First-principles data

DFT (LDA) gives VSnSe4 (P2/m) (-4.5% uniaxial strain along [010]) a calculated band gap of 0.00 eV.
DFT-PBE predicts that In₃Al₂PSb₄ (R3m, #160) has a calculated band gap of 0.00 eV.
WC predicts that sodium disilicate (Ccc2, #37) has a mean electron effective mass of 0.50 electron masses.
PBE+SOC predicts that GaB5P6 (Cm) has a calculated band gap of 0.17 eV.
GW (G0W0@LDA) predicts that Ni2In-type rubidium sulfide (P6₃/mmc, #194) has a calculated smallest direct gap of 3.737 eV.
DFT-r2SCAN gives Sc₂PCl₃ (P4/mmm, #123) (constrained to the Sc₂PBr₃ lattice) a density of states within about 0.2 eV of the Fermi level of 0.302 states/eV per atom.
PW91 gives SrHCl (P63/mmc) a mean electron effective mass of 0.62 electron masses.
DFT (LDA) predicts that WMoO4 (P-6m2) (+1% uniaxial strain along [1-100]) (remark: without LO-TO splitting) has a highest zone-center phonon frequency of 742 cm⁻¹.
When unstrained LiFe6Ge4 (R-3m) is measured, the volume is 13.13 Å³/atom (diffraction). PET-OMat-S (machine-learned potential) gives LiFe₆Ge₄ (R3̄m, #166) (-0.75% equibiaxial strain in (0001)) a volume of 12.8 Å³ per atom.
DFT-PBE predicts that Ag2TaNbO6 (R3) has a calculated smallest direct gap of 2.094 eV.
MEAM (force field) predicts that MnFe2Ni3 (C2/m) has a lowest optical phonon at the zone centre (negative if imaginary) of 116.7 cm⁻¹.
RPBE gives a sheet of GeSb2Se2Te2 (remark: doubtful) an electron affinity of 5.08 eV.
MACE-MPA-0 (machine-learned potential) gives InGaAl2O6 (Cm) a lowest optical phonon at the zone centre (negative if imaginary) of 96.54 cm⁻¹.
PET-OMAD-S (machine-learned potential) predicts that AlMoN₂ (R3̄m, #166) has a lowest optical phonon at the zone centre (negative if imaginary) of 255.6 cm⁻¹.
DFT-r2SCAN predicts that rubidium cadmium bromide (Pm3̄m, #221) (remark: without LO-TO splitting) has a highest zone-center phonon frequency of 161 cm⁻¹.
rev-vdW-DF2 predicts that SnZnSe₂ (R3m, #160) has a hole mass (harmonic mean over directions) of 0.429 m_e.
DFT-PBE gives PCoO₃ (P4mm, #99) (at a pressure of 5 GPa) a volume of 10.1 Å³ per atom.
DFT-PBEsol predicts that Na6AsBi (P-6m2) has a formation energy of -0.38 eV per atom.
DFT-PBE gives ZrPtGe₂ (Pmn2₁, #31) a volume of 18.1 Å³ per atom.
PET-OMAD-S+D3(BJ) (machine-learned potential) gives Ge3Si3N8 (R-3m) a lowest optical phonon at the zone centre (negative if imaginary) of 223.3 cm⁻¹.
DFT-PBEsol predicts that strontium stannate (P4/mbm, #127) has a mean electron effective mass of 0.25 electron masses.
PBE+D3(BJ) predicts that InTe (C2/m) (on the lattice of InSe) has a mean distance to the nearest neighbour of 2.773 Å and a mean distance from the Te site to its 3 nearest neighbours of 2.837 Å.
SevenNet-0 (machine-learned potential) predicts that IrNi3CuAl5 (P4mm) has a lowest optical phonon at the zone centre (negative if imaginary) of 36.16 cm⁻¹.
DFT-PBE gives Hf₃Mn₂Ga₃ (P6₃/mcm, #193) a net magnetic moment of 0.55 μB per atom.